compound, symmetry, system, method, volume [Å³/atom], experimental value
orthorhombic hafnium germanate, #65, biaxially strained by -1.6% in the (010) plane, PBEsol, 10.6, unstrained HfGeO4 (I41/a): volume = 10.34 Å³/atom (diffraction)
rhombohedral In2CO, #166, -2.4% axial strain in the [0001] direction, PBE, 13.8, -
CSi2O6, C2, -, revPBE, 10.7, -
MgZn3O4, P3m1, -0.5% biaxial strain in the (10-10) plane, rigid-ion Morse (force field), 11.7, -
orthorhombic Hf2WNbGe8, #47, -, AM05, 16.4, -
rhombohedral Hg2AsI, #160, -, PBEsol, 33.4, -
monoclinic ordered Ta0.5Nb0.5W, #15, -, PET-OMAD-S (machine-learned potential), 16.5, -
cubic AlInCs2H6, #225, -, PBEsol, 16.2, -
alpha-elemental tantalum, -, -, revPBE, 18.5, volume = 18.06 Å³/atom (diffraction)
wurtzite zinc monoxide, -, -, revPBE, 12.7, "volume = 11.90 Å³/atom (298 K, diffraction)"
cubic Pt3LaB, #221, P = 4 GPa, PET-OMat-S (machine-learned potential), 16.9, -
HgF2, Fm-3m, at 2.5 GPa, PET-MAD-S 1.6+D3(BJ) (machine-learned potential), 13.8, HgF2 (Fm-3m) at ambient pressure: volume = 14.17 Å³/atom (diffraction)